First-principles data

GaGe (#194) by PBEsol => cell volume per atom 19.8 A^3/atom
wurtzite boron monoarsenide (#186), (0001) in-plane biaxial strain of -2.4% by r2SCAN => cell volume per atom 13.1 A^3/atom [experiment: unstrained BAs (F-43m): volume 13.63 Å³/atom (diffraction)]
GaAl2PAs2 (P3m1) by PBEsol => cell volume per atom 22.0 A^3/atom
InGa$_{3}$N$_{4}$ (#38), (010) in-plane biaxial strain of -0.5% by GFN1-xTB (tight binding) => cell volume per atom 13.8 A^3/atom
CsKMgS$_{2}$ (#115) by PET-OMAD-S (machine-learned potential) => cell volume per atom 29.6 A^3/atom
ZrCo$_{6}$Ge$_{3}$Si$_{3}$ (#187), (0001) in-plane biaxial strain of -1% by PBEsol => cell volume per atom 12.1 A^3/atom
Nb$_{2}$WMoS$_{8}$ (#187), -0.5% [11-20] uniaxial strain by GFN1-xTB (tight binding) (remark: doubtful: it relaxed to a cell whose proportions differ from the given one's by over 8%) => cell volume per atom 16.8 A^3/atom
beta-mercury(II) sulfide (#216) by PBEsol => cell volume per atom 25.6 A^3/atom [experiment: volume 25.05 Å³/atom (diffraction)]
Cd$_{3}$SeTe$_{2}$ (#156), -0.5% [1-100] uniaxial strain by PET-MAD-S 1.6 (machine-learned potential) => cell volume per atom 33.0 A^3/atom
BaSrBi6 (P4/mmm) by PBE => cell volume per atom 34.4 A^3/atom
ZnAsS (#62) by r2SCAN => cell volume per atom 22.6 A^3/atom
Ni$_{3}$Sn$_{2}$Sb$_{2}$ (#12), (100) in-plane biaxial strain of +2% by PBEsol => cell volume per atom 18.1 A^3/atom